DFT results

Q: What does PBEsol give for a neutral antimony monovacancy in Ni9Si2Sb (P4/mmm) (48-atom cell)?
A: The density of states within about 0.4 eV of the Fermi level is 0.800 states/eV per atom.

Task: estimate the HSE06 result for W2MoAl3N6 (P3m1).
Answer: density of states within about 0.4 eV of the Fermi level 0.186 states/eV per atom, spin polarisation near the Fermi level -26.92 % and largest spin moment on one atom 0.384 μB

Task: estimate the r²SCAN+D3(BJ) result for a sulfur dopant on a boron site in Nb3B2 (P4/mbm) (1 in 12).
Answer: density of states within about 0.4 eV of the Fermi level 0.283 states/eV per atom

Q: What does LDA give for TiMo2Ge6 (C222)?
A: The density of states within about 0.4 eV of the Fermi level is 0.407 states/eV per atom.

Task: estimate the r²SCAN+rVV10 result for a hafnium dopant on a platinum site in 1T-PtSe2 (P-3m1) (1 in 9).
Answer: density of states within about 0.4 eV of the Fermi level 0.077 states/eV per atom

Q: What does HSE06 give for a neutral thallium monovacancy in Tl2Fe3S4 (C2/m) (36-atom cell)?
A: The density of states within about 0.4 eV of the Fermi level is 0.096 states/eV per atom, the spin polarisation near the Fermi level is -65.26 %, the net spin moment of the cell is 49 μB and the largest spin moment on one atom is 3.588 μB.

Task: estimate the PBEsol result for a lithium dopant on a cobalt site in full-Heusler Co2FeAl (25% Li).
Answer: density of states within about 0.4 eV of the Fermi level 0.501 states/eV per atom, spin polarisation near the Fermi level -13.66 %, net spin moment of the cell 8.004 μB and largest spin moment on one atom 2.577 μB

Q: What does r²SCAN+rVV10 give for Rh4CuAl3 (Pmmm)?
A: The density of states within about 0.4 eV of the Fermi level is 0.384 states/eV per atom.

Task: estimate the AM05 result for a mercury dopant on a gallium site in HfTi2Ga2 (P4/mbm) (25% Hg).
Answer: density of states within about 0.4 eV of the Fermi level 1.075 states/eV per atom

Task: estimate the r2SCAN result for ZrTiSe3Te (P3m1) (remark: doubtful).
Answer: density of states within about 0.4 eV of the Fermi level 0.248 states/eV per atom

Task: estimate the OFR2 result for a neutral native zirconium interstitial in ScHfZr6 (P-6m2) (24-atom cell).
Answer: density of states within about 0.4 eV of the Fermi level 1.070 states/eV per atom

Q: What does PBEsol give for a neutral gold monovacancy in Au2Sn3 (P63/mmc) (40-atom cell)?
A: The density of states within about 0.4 eV of the Fermi level is 0.409 states/eV per atom.

Q: What does r²SCAN+SOC give for a neutral strontium monovacancy in SrAuZnSi2 (I-4m2) (25-atom cell)?
A: The density of states within about 0.4 eV of the Fermi level is 0.276 states/eV per atom.

Task: estimate the r²SCAN+D3(BJ) result for a phosphorus dopant on a sulfur site (next to 2 Ta and 1 Zr) in TaZrS4 (P2/m) (1 in 16) (remark: doubtful: the average over energy may be far from the value at the Fermi level itself, and can even change the other way).
Answer: density of states within about 0.4 eV of the Fermi level 0.343 states/eV per atom

In experiments on Ba2FeWO6 (I4/m), the ordered moment is 3.49 μB (for Fe, 10 K, neutron powder diffraction).
Q: What does PBEsol give for Ba2FeWO6 double perovskite (Fm-3m)?
A: The density of states within about 0.4 eV of the Fermi level is 0.257 states/eV per atom, the spin polarisation near the Fermi level is -99.68 % and the largest spin moment on one atom is 3.583 μB.

Task: estimate the r²SCAN+SOC result for a neutral magnesium monovacancy (8-fold site) in Mg10LaPd2 (P-1) (26-atom cell).
Answer: density of states within about 0.4 eV of the Fermi level 0.477 states/eV per atom